Simulation summary

With MACE-MPA-0 (machine-learned potential), we obtain for LaScGe2 [Amm2] a cell volume per atom of 23.7 Å^3/atom.
Calculations on BeZn2Te3 [P3m1] (at 2 GPa) with DFT-HSE06 yield a cell volume per atom of 25.8 Å^3/atom.
With PET-MAD-S 1.6 (machine-learned potential), we obtain for CaLaIn4 [Imm2] (-1% uniaxial strain along [100]) a cell volume per atom of 27.2 Å^3/atom.
With PET-MAD-S 1.6 (machine-learned potential), we obtain for Cd2Hg3Zn3Te8 [P3m1] a cell volume per atom of 32.8 Å^3/atom.
When CdS (F-43m) is measured, the volume is 24.81 Å³/atom (diffraction). With DFT-HSE06, we obtain for cadmium monosulfide [P3121] (remark: doubtful) a cell volume per atom of 22.6 Å^3/atom.
Calculations on ordered Sr0.5Ca0.5Br [R-3m] (+1.5% uniaxial strain along [1-100]) with DFT-PBEsol yield a cell volume per atom of 38.2 Å^3/atom.
With DFT (LDA), we obtain for SnTaNbO6 [Cm] (-1% biaxial strain in the (001) plane) a cell volume per atom of 13.8 Å^3/atom.
Calculations on TiGeO4 [Cmmm] with DFT-PBEsol yield a cell volume per atom of 9.9 Å^3/atom.
Calculations on PdIn [Pm-3m] (+1% biaxial strain in the (111) plane) with DFT-r2SCAN yield a cell volume per atom of 17.6 Å^3/atom.
Calculations on Rh3Zn [Pmmm] with vdW-DF-cx yield a cell volume per atom of 13.6 Å^3/atom.
With DFT (LDA), we obtain for oxygen [Cmcm] (at 6 GPa) a cell volume per atom of 9.0 Å^3/atom.
Calculations on ScAu2NiB [P4/mmm] with DFT-HSE06 yield a cell volume per atom of 15.1 Å^3/atom.
Calculations on BaAuZn2Sn [I4mm] with DFT-HSE06 yield a cell volume per atom of 24.5 Å^3/atom.
Calculations on Mg2SeTe [I-42d] (at 4.5 GPa) with DFT-r2SCAN yield a cell volume per atom of 27.3 Å^3/atom.
With DFT-r2SCAN, we obtain for vanadium aluminium carbide MAX phase (+3% uniaxial strain along [1-100]) a cell volume per atom of 12.0 Å^3/atom.
With PET-MAD-S 1.6 (machine-learned potential), we obtain for TiNbIr6 [P4/mmm] a cell volume per atom of 14.6 Å^3/atom.
With DFT-r2SCAN, we obtain for ordered Sn0.25Si0.75 [Pmmn] a cell volume per atom of 23.4 Å^3/atom.
Calculations on La2TaNb3Ru4 [C222] with DFT-PBEsol yield a cell volume per atom of 20.3 Å^3/atom.
Calculations on CaCo2O6 [P-31m] (+2.25% uniaxial strain along [11-20]) with DFT-HSE06 (remark: doubtful: the cells may be in different spin or electronic states, so their differences needn't come from the stated change) yield a cell volume per atom of 11.4 Å^3/atom.
With DFT-PBEsol, we obtain for W2TiSi2C5 [R3m] a cell volume per atom of 11.8 Å^3/atom.
Calculations on Mo2Co3Pt [P-6m2] with DFT-PBEsol yield a cell volume per atom of 12.8 Å^3/atom.
When CaBr2 (Pnnm) is measured, the volume is 32.74 Å³/atom (diffraction). With PBEsol+D3(BJ), we obtain for calcium dibromide [Fm-3m] a cell volume per atom of 28.2 Å^3/atom.
With rSCAN, we obtain for TiGaN2 [P4/mmm] a cell volume per atom of 9.6 Å^3/atom.
Calculations on CaNi4O8 [R-3m] (+0.5% biaxial strain in the (0001) plane) with DFT-r2SCAN yield a cell volume per atom of 11.9 Å^3/atom.